Formula  Symmetry  Case  expt.  Method  Remark  Highest zone-center phonon [cm⁻¹]
BeCdSeTe  Pmm2  (100) biaxial strain, ε = +1.5%  -  r2SCAN meta-GGA  without LO-TO splitting  450
ordered Ag2S0.5Se0.5  P4mm  -  -  DFT-LDA  without LO-TO splitting  290
L12 Fe3Ga  -  +3% shear, axes [001] and [110]  -  r2SCAN meta-GGA  without LO-TO splitting  311
Sb2SnZn  R3m  -  -  DFT (PBEsol)  without LO-TO splitting  206
chalcopyrite CuGaSe2  -  -1.6% [100] uniaxial strain  unstrained CuGaSe2 (I-42d): highest zone-centre phonon = 257 cm⁻¹ (polarised infrared reflectivity)  r2SCAN meta-GGA  without LO-TO splitting  247
AgNiPtW  I-4m2  -  -  PET-OMat-S (machine-learned potential)  without LO-TO splitting  210
K2NiF4-type Ca2O4Si  -  +1.6% [110] uniaxial strain  -  r2SCAN+D4  without LO-TO splitting  733
NScTi  P-6m2  cell parameters taken from ScZrN  -  DFT (PBEsol)  without LO-TO splitting  548
ordered Sr0.5Ca0.5Bi2O4  Cm  (100) biaxial strain, ε = +1.2%  -  PET-OMAD-S+D3(BJ) (machine-learned potential)  without LO-TO splitting  654
Cu2SnTe3  Imm2  external pressure of 6 GPa  -  PET-OMat-S (machine-learned potential)  without LO-TO splitting  217
kotulskite (PdTe)  -  (0001) biaxial strain, ε = +0.5%  -  r2SCAN meta-GGA  without LO-TO splitting  170
La2Mn2O3Te2  I4/mmm  (100) biaxial strain, ε = -0.8%  -  HSE06 hybrid DFT  without LO-TO splitting  445
CuRuTi2  P4/mmm  -  -  HSE06 hybrid DFT  without LO-TO splitting  308
RuPtGaAl  F-43m  -  -  MACE-MPA-0 (machine-learned potential)  without LO-TO splitting  266
PtSe8Zr3  P-3m1  external pressure of 6 GPa  -  GFN1-xTB (tight binding)  doubtful: it relaxed to a cell whose proportions differ from the given one's by over 8%; without LO-TO splitting  239
Ag3KSe4Zr  P-43m  +1.6% [110] uniaxial strain  -  DFT (PBEsol)  without LO-TO splitting  289
InS  Pnnm  -0.5% biaxial strain in the (001) plane  unstrained InS (Pnnm): highest zone-centre phonon = 317.6 cm⁻¹ (single crystal, 300 K, Raman scattering)  r2SCAN meta-GGA  without LO-TO splitting  341
HfZnBi  I4/mmm  on the lattice of TiZnBi  -  PET-OMat-S (machine-learned potential)  without LO-TO splitting  181
HfZr4Cu  P4/mmm  on the lattice of HfZr4Ag  -  r2SCAN meta-GGA  without LO-TO splitting  164
AlIr2SiSr2  P4mm  (001) biaxial strain, ε = -3%  -  r2SCAN meta-GGA  without LO-TO splitting  389
beta-As2Te3  R-3m  -  highest zone-centre phonon = 198.3 cm⁻¹ (powder, 295 K, Raman scattering)  BEEF-vdW  without LO-TO splitting  193
LiPSr  P-6m2  (11-20) biaxial strain, ε = -1.2%  -  HSE06 hybrid DFT  without LO-TO splitting  443
CuPd2Zn  Fm-3m  -  -  DFT (PBEsol)  without LO-TO splitting  219
ordered In0.75Al0.25As  R3m  +1.6% [11-20] uniaxial strain  -  PET-OMat-S+D3(BJ) (machine-learned potential)  without LO-TO splitting  351
Br2Li5N  Immm  external pressure of 8 GPa  -  DFT (PBEsol)  without LO-TO splitting  788
spinel ZnGa2O4  Fd-3m  +3% uniaxial strain along [110]  unstrained ZnGa2O4 (Fd-3m): highest zone-centre phonon = 714 cm⁻¹ (Raman)  GFN1-xTB (tight binding)  without LO-TO splitting  504
wurtzite CdSe  -  (10-10) biaxial strain, ε = -2%  -  HSE06 hybrid DFT  without LO-TO splitting  190
ordered Cd0.5Zn0.5Se0.25S0.75  C2  cell parameters taken from Mg2Zn2SeS3  -  r2SCAN meta-GGA  without LO-TO splitting  337
ordered Ga2.5Al0.5NSb2  P3m1  -  -  PET-OMat-S (machine-learned potential)  without LO-TO splitting  576
monoclinic O2Zr  -  -  highest zone-centre phonon = 757 cm⁻¹ (monoclinic, highest Raman-active mode, Raman spectroscopy)  r2SCAN meta-GGA  without LO-TO splitting  749
ordered CdMnSe0.5Te1.5  P3m1  -  -  DFT (PBEsol)  not the ground state; without LO-TO splitting  200
L12 TiPd3  Pm-3m  -1.5% biaxial strain in the (111) plane  -  HISS  without LO-TO splitting  247